Computed values

Q: What does r²SCAN give for Sr2SnO4 (strontium orthostannate) (#55)?
A: The non-SOC r2SCAN band gap is 3.10 eV.
When Sr2SnO4 (Cmce) is measured, the optical gap is 4.6 eV (roughly, at an unstated temperature, by optical absorption).

Task: estimate the r²SCAN result for NaSr3BiO6 (#167).
Answer: non-SOC r2SCAN band gap 2.52 eV

Task: estimate the r²SCAN result for C12H10AgN5O3 (#2).
Answer: non-SOC r2SCAN band gap 2.69 eV

Task: estimate the r²SCAN result for Mg(ClO3)2·2H2O (P21/c).
Answer: non-SOC r2SCAN band gap 5.96 eV

Task: estimate the r²SCAN result for HgCd3Te4 (#215).
Answer: non-SOC r2SCAN band gap 0.74 eV
In experiments on Cd0.75Hg0.25Te (alloy, F-43m), the optical gap is 1.03 eV (film, electrodeposited, annealed at 300 C, optical absorption).

Q: What does r²SCAN give for Sr4ZrTi3O12 (#47)?
A: The non-SOC r2SCAN band gap is 2.47 eV.

Task: estimate the r²SCAN result for SrYInCl6 (#163).
Answer: non-SOC r2SCAN band gap 3.78 eV

Task: estimate the r²SCAN result for CsTlBr4 (cesium tetrabromothallate(III)) (#19).
Answer: non-SOC r2SCAN band gap 2.15 eV

Q: What does r²SCAN give for Cd4Al6O12Se (I-43m)?
A: The non-SOC r2SCAN band gap is 3.22 eV.

Task: estimate the r²SCAN result for C2H14N2O6P2 (P21/c).
Answer: non-SOC r2SCAN band gap 6.76 eV

Q: What does r²SCAN give for Sc2O2Se (P63/mmc)?
A: The non-SOC r2SCAN band gap is 1.48 eV.

Task: estimate the r²SCAN result for C3H10Cl2N2O4 (#2).
Answer: non-SOC r2SCAN band gap 6.22 eV

Q: What does r²SCAN give for BaAg2PbF8 (#82)?
A: The non-SOC r2SCAN band gap is 0.77 eV.

Task: estimate the r²SCAN result for TiO(SO4) (C2/c).
Answer: non-SOC r2SCAN band gap 3.08 eV

Task: estimate the r²SCAN result for KHgF (#129).
Answer: non-SOC r2SCAN band gap 1.51 eV

Task: estimate the r²SCAN result for Cs3LiP2O7 (#20).
Answer: non-SOC r2SCAN band gap 5.50 eV

Q: What does r²SCAN give for Ca2TiSn2O8 (#12)?
A: The non-SOC r2SCAN band gap is 3.05 eV.

Task: estimate the r²SCAN result for C15H18O3S2 (Cc).
Answer: non-SOC r2SCAN band gap 2.60 eV

Q: What does r²SCAN give for Hg5I2 (#12)?
A: The non-SOC r2SCAN band gap is 0.71 eV.

Task: estimate the r²SCAN result for Pa2N3F (#12).
Answer: non-SOC r2SCAN band gap 2.04 eV

Q: What does r²SCAN give for TlAlCl4 (thallium tetrachloroaluminate) (#62)?
A: The non-SOC r2SCAN band gap is 5.24 eV.

Task: estimate the r²SCAN result for Li2PdSe2 (#36).
Answer: non-SOC r2SCAN band gap 0.69 eV

Q: What does r²SCAN give for C11H14N2O4 (#4)?
A: The non-SOC r2SCAN band gap is 2.13 eV.

Task: estimate the r²SCAN result for TlScP2S6 (#43).
Answer: non-SOC r2SCAN band gap 2.60 eV